Simulation summary

compound  symmetry  case  functional  remark  result  observed
Hf3S5Se  P3m1  neutral Hf vacancy (site 2 of 3), 36-atom cell, from the pure elements  r²SCAN  doubtful: it includes the strain energy of another functional's geometry  E_form 9.84 eV  -
Mo₂CeCSi₂  #65  Lu_Ce center, biaxially strained by +1% in the ordered crystal's own (110) plane, 1 out of 4  GGA-PBEsol  -  a-axis length 5.851 Å; cell parameter along the b axis 5.974 Å; c-axis lattice parameter 5.351 Å; mean dopant-site bond length (CN = 2) 2.586 Å; atomic volume change ΔΩ/Ω_0 -0.313 %  -
WSiC₂  #186  W_Si⁰ center, 32-atom supercell, referenced to the pure elements  SevenNet-0 (machine-learned potential)  -  E_form 1.10 eV  -
Ga₃Sb₂P (010) surface  #44  18.7 Å thick  r2SCAN+D3(BJ)  -  CBM depth below vacuum 4.17 eV  -
AlSb  I-4m2  (100) surface, 21.7 Å film  GGA-PBEsol  -  E_vac − E_F 4.23 eV  AlSb (zincblende, F-43m): work function 4.86 eV
zinc-blende BP  F-43m  (110) surface, 8.0 Å film  WC  doubtful: it includes the strain energy of another functional's geometry  surface energy per unit area 2.16 J/m^2  -
potassium indium sulfide (KInS₂)  #166  -  r²SCAN  -  average volume per atom 24.0 Å^3/atom  KInS2 (C2/c): volume 27.91 Å³/atom (diffraction)
Pb2STe  R-3m  neutral Li interstitial, 28-atom cell, from the pure elements  GGA-PBEsol  -  E_form -0.34 eV  -
SnSb₂Te₄  #166  2D slab, 1 layer thick  GGA-PBEsol  -  ionization potential (IP) 5.00 eV  -
ordered Ge₀.₅Si₀.₅C (110) surface  #122  H-capped slab of thickness 11.1 Å  r²SCAN  -  CBM depth below vacuum 2.60 eV  -
ordered Sn₀.₀₆₂₅Ge₀.₉₃₇₅  #156  Al_Ge center (site 5 of 15), 1-in-45 replacement  r²SCAN  -  a-axis length 4.032 Å; c-axis lattice parameter 26.77 Å; mean dopant-site bond length (CN = 4) 2.474 Å; atomic volume change ΔΩ/Ω_0 -0.080 %  -
MgAg5Cd4  P4/mmm  Pd substituting for Ag (site 2 of 3), 20% Pd  GGA-PBEsol  -  a-axis length 3.284 Å; c-axis lattice parameter 16.42 Å; mean dopant-site bond length (CN = 14) 2.992 Å; atomic volume change ΔΩ/Ω_0 -1.819 %  -
Mg3ZnSi4N8  P1  -  GLLB-SC  -  m_e* 0.37 mₑ  -
Ge2STe  Cm  (010) surface, 8.0 Å film  HSE06@PBE  -  CBM depth below vacuum 3.80 eV  -
HfTi₂CN₂ (010) surface  #44  4.3 Å thick  BLYP  -  E_vac − E_F 2.24 eV  -
tin(II) sulfide (110) surface  #62  3.8 Å thick  GGA-PBEsol  -  CBM depth below vacuum 4.29 eV  SnS (Pnma): electron affinity 3.65 eV (single crystal, 300 K, XPS and IPES)